DFT results

compound  symmetry  system  measured  method  theoretical band gap [eV]
SnCdCu2Se4  I-42m, no. 121  on the lattice of Cu2ZnSnSe4  unstrained SnCdCu2Se4 (I-42m): band gap = 0.96 eV  LDA+U  0.00
AlScO3  R32, no. 155  +1.2% uniaxial strain along [0001]  -  LDA  4.25